Computed values

With PBEsol0, we obtain for Ga4InAl2N7 (R3m) a calculated minimum vertical band gap of 3.609 eV.
Calculations on orthorhombic FeRu$_{3}$Ga$_{12}$ intermetallic (Amm2, No. 38) with DFT-HSE06 yield a calculated minimum vertical band gap of 1.254 eV.
With DFT-PBEsol, we obtain for trigonal magnesium beryllium phosphide MgBe$_{2}$P$_{2}$ (P$\bar{3}$m1, No. 164) (lattice fixed to that of MgBe$_{2}$As$_{2}$) a calculated minimum vertical band gap of 2.577 eV.
Calculations on trigonal TiSiC$_{2}$ (P3m1, No. 156) (under 6 GPa) with DFT-HSE06 yield a calculated minimum vertical band gap of 1.683 eV.
With DFT-HSE06, we obtain for CsRbNaAlH6 (F-43m) (-1% biaxial strain in the (001) plane) a calculated minimum vertical band gap of 3.647 eV.
With DFT-r2SCAN, we obtain for orthorhombic Mg$_{5}$S$_{3}$SeTe (Imm2, No. 44) a calculated minimum vertical band gap of 2.527 eV.
Calculations on rhombohedral cesium yttrium sulfide CsYS$_{2}$ (R$\bar{3}$m, No. 166) with DD-RSH-CAM yield a calculated minimum vertical band gap of 4.289 eV.
With DFT-HSE06, we obtain for tetragonal Na$_{2}$KPS$_{4}$ (I$\bar{4}$2m, No. 121) (lattice fixed to that of Na$_{2}$TlPS$_{4}$) a calculated minimum vertical band gap of 3.758 eV.
With DFT-PBEsol, we obtain for tetragonal Li$_{2}$AgAsS$_{4}$ (I$\bar{4}$2m, No. 121) a calculated minimum vertical band gap of 1.592 eV.
Calculations on Hf3S3Se2Te (P3m1) (+2.25% biaxial strain in the (0001) plane) with MS0 (remark: doubtful: the gap is so narrow that the bands may be crossed or inverted) yield a calculated minimum vertical band gap of 0.418 eV.
With DFT-HSE06, we obtain for Cd3PI3 (Pm) a calculated minimum vertical band gap of 2.283 eV.
With DFT-HSE06, we obtain for monoclinic calcium vanadium oxide CaV$_{2}$O$_{6}$ (C2/m, No. 12) ((001)-plane biaxial strain: -4.5%, cell clamped out of plane) a calculated minimum vertical band gap of 4.602 eV.
With DFT-r2SCAN, we obtain for beta-cristobalite SiO$_{2}$ (I$\bar{4}$2d, No. 122) a calculated minimum vertical band gap of 6.526 eV. Experiment gives SiO2 (P42/mnm) an optical gap of 8.75 eV (single crystal, 290 K, optical absorption threshold).
With GW (G0W0 from PBEsol), we obtain for monoclinic barium niobium oxide Ba$_{2}$Nb$_{2}$O$_{7}$ (C2/m, No. 12) (+1.5% [010] uniaxial strain) a calculated minimum vertical band gap of 5.767 eV.
Calculations on trigonal Cd$_{6}$SSe$_{2}$Te$_{3}$ (P3m1, No. 156) with DFT-HSE06 yield a calculated minimum vertical band gap of 0.958 eV.
With GW (G0W0 from HSE06), we obtain for triclinic Ag$_{4}$S$_{3}$O$_{3}$ (P1, No. 1) ((100)-plane biaxial strain: +1%) (remark: doubtful) a calculated minimum vertical band gap of 0.990 eV.
With DD-RSH-CAM, we obtain for orthorhombic magnesium zinc oxide Mg$_{3}$ZnO$_{4}$ (Pmmm, No. 47) (-3% [010] uniaxial strain) a calculated minimum vertical band gap of 7.226 eV.
Calculations on monoclinic B$_{4}$N$_{2}$AsP (Pm, No. 6) with GFN1-xTB (tight binding) yield a calculated minimum vertical band gap of 1.567 eV.
Calculations on low-cristobalite AlPO4 (C2221) with DFT-PBEsol yield a calculated minimum vertical band gap of 5.535 eV.
Calculations on rock-salt CdS (Fm$\bar{3}$m, No. 225) ((001)-plane biaxial strain: +1%) with SCAN0 yield a calculated minimum vertical band gap of 3.625 eV. As measured, unstrained CdS (P63mc) has a band gap of 2.45 eV (298 K).
With DFT-HSE06, we obtain for rhombohedral lead tin sulfide PbSnS$_{2}$ (R$\bar{3}$m, No. 166) ((0001)-plane biaxial strain: +1.5%, cell clamped out of plane) (remark: doubtful) a calculated minimum vertical band gap of 0.444 eV.
With DFT-HSE06, we obtain for orthorhombic AlB$_{2}$N$_{3}$ (Imm2, No. 44) ((010)-plane biaxial strain: +2%) a calculated minimum vertical band gap of 4.953 eV.
Calculations on rhombohedral CdZn$_{3}$Se$_{3}$Te (R3m, No. 160) with HSE12 yield a calculated minimum vertical band gap of 1.804 eV.
With SCAN, we obtain for tetragonal TlAlPAs (P$\bar{4}$m2, No. 115) a calculated minimum vertical band gap of 0.372 eV.